Computed values

Formula & Space group & Case & expt. & Theory & Remark & Result \\
\hline
Pr$_3$Ni$_3$Pb$_4$ & I$\bar{4}$3d, cubic & - & - & PBE & - & cell volume per atom 24.2 A^3/atom \\
Al$_3$As$_2$Sb & Imm2, orthorhombic & biaxially strained by -2% in the (001) plane & - & PBEsol & - & cell volume per atom 24.4 A^3/atom \\
In4Al2P5Sb & Pm & - & - & PBEsol & - & unit-cell edge length a 7.172 Å; cell length b 4.124 Å; cell length c 10.10 Å; mass density 4.389 g/cm^3; average distance from each atom to its closest neighbor 2.468 Å; β (conventional cell) 90.14 deg \\
ordered W$_{0.5}$Mo$_{0.5}$O$_3$ & P2$_1$, monoclinic & [100] axis strained uniaxially by +2% & - & PBEsol & - & unit-cell edge length a 3.978 Å; cell length b 7.550 Å; cell length c 7.374 Å; mass density 5.635 g/cm^3; average distance from each atom to its closest neighbor 1.790 Å; minimum first-shell distance around O 1.727 Å \\
Al3GaO6 & R3 & - & Al3GaO6 (alloy, R-3c): band gap = 7.88 eV (film, XPS energy-loss onset) & PBEsol & - & computed bandgap energy 4.77 eV \\
BaAlSiH & P3m1, trigonal & biaxially strained by +1% in the (10$\bar{1}$0) plane & - & HSE06@PBE & - & computed bandgap energy 1.12 eV \\
Al5BN6 & R3 & +2.4% uniaxial strain along [0001], other dimensions held & - & PBEsol & - & average distance from each atom to its closest neighbor 1.772 Å; minimum first-shell distance around B 1.647 Å; distance from boron to the furthest atom in its first coordination sphere 1.695 Å \\
magnesium germanium nitride (MgGeN$_2$) & P2$_1$/c, monoclinic & biaxially strained by +2% in the (010) plane & - & RPBE & - & energy relative to the unstrained structure 6.286 meV/atom; average of the two in-plane principal stresses (tension taken as positive) 3.947 GPa \\
MnFe$_4$Pt$_2$Ni$_3$ & Pm, monoclinic & - & - & vdW-DF-cx & doubtful: it includes the strain energy of another functional's geometry & E$_f$ -0.07 eV/atom \\
Mn2Ge2Se3Te & Pm & -0.8% uniaxial strain along [100] & - & LDA & - & magnetic moment per atom 1.18 μB/atom \\
Pb$_4$SnS$_3$Te$_2$ & I4mm, tetragonal & [110] axis strained uniaxially by +2% & - & rVV10 & doubtful: the gap is so narrow that the bands may be crossed or inverted & computed bandgap energy 0.13 eV \\
Li$_3$ZnSn & R3m, rhombohedral & [0001] axis strained uniaxially by +2.4% & - & PET-MAD-S 1.6 (machine-learned potential) & - & energy relative to the unstrained structure 2.494 meV/atom; stress along the uniaxial loading direction (positive for tension) 1.912 GPa \\
selenium monobromide (SeBr) & Aea2, orthorhombic & biaxially strained by +1.6% in the (010) plane, cell otherwise fixed & - & HSE06@PBE & - & computed smallest direct gap 2.206 eV \\
NbCo$_2$Ni & P4/mmm, tetragonal & lattice parameters set to NbCo$_2$Al values & - & PBE & - & density of states within about 0.2 eV of the Fermi energy 1.567 states/eV per atom; Fermi-surface average of v$_F$ 2.088 10⁵ m/s; spin polarization near E$_F$ -59.14 %; maximum site-projected spin moment 1.369 μB \\
ZrSi$_2$N$_4$ & Pm, monoclinic & [010] axis strained uniaxially by -1.2% & - & GFN1-xTB (tight binding) & - & hole effective mass m$_h$* harmonically averaged over directions 1.911 m0; energy relative to the unstrained structure 1.427 meV/atom; stress along the uniaxial loading direction (positive for tension) -3.109 GPa \\
LiF$_2$ & - & two-dimensional structure, lattice parameters set to AgF$_2$ values & - & PBE+U & - & work function 7.66 eV \\
B2 TiZn & - & - & - & WC & - & computed bandgap energy 0.00 eV \\
SnGeO4 & Cmmm & - & - & LDA & - & computed smallest direct gap 0.883 eV \\
rocksalt titanium carbide & - & - & volume = 10.13 Å³/atom (diffraction) & PBE & - & cell volume per atom 10.2 A^3/atom \\
CoCu & P$\bar{6}$m2, hexagonal & - & - & EAM (force field) & - & cell volume per atom 11.5 A^3/atom \\
HfMoN$_2$ & P$\bar{6}$m2, hexagonal & biaxially strained by -4.5% in the (0001) plane, cell otherwise fixed & - & PBE & - & lowest q = 0 optical phonon frequency ν$_{opt}$ (minus sign if imaginary) -65.42 cm^-1 \\
In$_3$Al$_2$P$_2$As$_3$ & R3m, rhombohedral & - & - & r2SCAN & - & hole effective mass m$_h$* harmonically averaged over directions 0.213 m0 \\
BaPb$_2$Sn$_3$O$_9$ & P4/mmm, tetragonal & biaxially strained by +3% in the (001) plane, cell otherwise fixed & - & PBE & doubtful & energy relative to the unstrained structure 23.39 meV/atom \\
CrGe$_2$Se$_3$ & Immm, orthorhombic & - & - & optB88-vdW & - & density of states within about 0.2 eV of the Fermi energy 0.268 states/eV per atom; spin polarization near E$_F$ 99.85 %; maximum site-projected spin moment 3.565 μB \\
LaGeSn & I$\bar{4}$m2, tetragonal & - & - & LDA & - & E$_f$ -0.64 eV/atom \\
VWCN & R3m, rhombohedral & [0001] axis strained uniaxially by +2% & - & r2SCAN & - & cell volume per atom 9.9 A^3/atom \\
PbSi5C6 & P31m & - & - & PET-OMat-S (machine-learned potential) & - & G$_{Hill}$ 153.1 GPa; modulus of elasticity (Hill average) 359.1 GPa; elastic constant C$_{11}$ 403.3 GPa; elastic constant C$_{12}$ 97.47 GPa; elastic constant C$_{13}$ 44.66 GPa; elastic constant C$_{33}$ 467.0 GPa \\
ScSbSTe$_2$ & R3m, rhombohedral & lattice parameters set to InSbSTe$_2$ values & - & PBE+D3(BJ) & - & average distance from each atom to its closest neighbor 2.823 Å; mean distance d$_{avg}$ of the 6 nearest atoms from the Sc site 2.932 Å \\
AuBi4 & Ccce & - & - & PBE & doubtful & density of states within about 0.2 eV of the Fermi energy 0.375 states/eV per atom \\
ordered Sn$_{0.125}$Si$_{0.875}$ & Cm, monoclinic & - & - & PBEsol & doubtful: the gap is so narrow that the bands may be crossed or inverted & computed bandgap energy 0.05 eV \\
ferroelectric lithium niobate & R3c, rhombohedral & [0001] axis strained uniaxially by +2.4% & unstrained LiNbO3 (R3c): smallest direct gap = 3.8 eV (single crystal, optical absorption) & GLLB-SC & - & computed smallest direct gap 6.044 eV \\
PtNi$_3$GeSi$_3$ & Pm, monoclinic & [100] axis strained uniaxially by +1.5% & - & LDA & - & cell volume per atom 12.8 A^3/atom \\